| Compound | Symmetry | System | Theory | Remark | Result | measured |
|---|---|---|---|---|---|---|
| ordered AlP0.5Sb0.5 | R3m | neutral vacant aluminum site (Va_Al) (next to 1 P and 3 Sb), cell size N_atoms = 28 | HSE | - | largest spin moment on one atom 0.107 μB | - |
| 1T-Li2MnO2 | - | (0001)-oriented surface, 15.7 Å slab | PBEsol+U | - | largest spin moment on one atom 4.555 μB | - |
| Sr2TiMnO6 | P4/mmm | - | DFT-LDA | not the ground state | largest spin moment on one atom 2.490 μB | - |
| Cd3MnS4 | I-42m | - | GGA-PBE | - | largest spin moment on one atom 4.070 μB | - |
| Cs2TiPCl | P-6m2 | (11-20)-oriented surface, 6.4 Å slab | HSE | - | largest spin moment on one atom 0.850 μB | - |
| Al3GaO6 | Cm | N substituting for O (site 3 of 6), 1 in 24 | HSE06@PBE | doubtful: the result may have an error that comes from the set-up or the analysis | largest spin moment on one atom 0.239 μB | - |
| Si8O15N | C2 | - | PBE+D3(BJ) | - | largest spin moment on one atom 0.912 μB | - |
| V2AlGaO6 | R3 | - | GGA-PBEsol | - | largest spin moment on one atom 1.458 μB; energy of mixing from VAlO3 and VGaO3 in the R-3 structure 2.832 meV/atom | - |
| Zn17GaSe3S6Te9 | Cm | - | HSE | - | largest spin moment on one atom 0.229 μB | - |
| TiRuGe2O8 | Imm2 | - | DFT-LDA | - | largest spin moment on one atom 0.795 μB | - |
| MnZnSe2 | P3m1 | - | GGA-PBEsol | - | largest spin moment on one atom 4.181 μB | - |
| Li3FeF6 | P-31m | - | DFT-LDA | - | largest spin moment on one atom 4.107 μB | - |
| HfTiVN3 | Imm2 | (010)-oriented surface, 6.5 Å slab | GGA-PBE | doubtful | largest spin moment on one atom 0.000 μB | - |
| LiCoF4 | P21/c | - | GGA-PBE | not the ground state | largest spin moment on one atom 2.941 μB | ordered moment = 3.62 μB (for Co, 2 K, neutron powder diffraction) |